DFT results

AlGa2BN4 [P-42m] (+1.5% (001) biaxial strain) was studied in PET-OMAD-S (machine-learned potential), where its lattice thermal conductivity at 300 K, averaged over x, y and z equals 68.67 W m⁻¹ K⁻¹, its lattice thermal conductivity κ_⊥ (normal to c) at 300 K equals 74.80 W m⁻¹ K⁻¹, its lattice thermal conductivity in the c direction at 300 K equals 56.41 W m⁻¹ K⁻¹ and its average lattice thermal conductivity of the isotopically pure crystal at 300 K equals 73.82 W m⁻¹ K⁻¹. Bi2LaO4Cl [P4/mmm] was studied in DFT-HSE06, where its computed minimum vertical band gap equals 2.835 eV. When Bi2LaO4Cl (P21/c) is measured, the band gap is 2.79 eV (powder, optical absorption edge). CdBaO2 [R-3m] was studied in DFT-r2SCAN, where its D_calc equals 7.057 g/cm^3, its ⟨d_NN⟩ equals 2.501 Å, its lattice parameter a equals 3.645 Å, its lattice parameter c equals 17.28 Å and its mean distance d_avg of the 6 nearest atoms from the Ba site equals 2.663 Å. Ba2Zn2SiPb [Amm2] was studied in r2SCAN+rVV10, where its volume per atom equals 29.5 A^3/atom.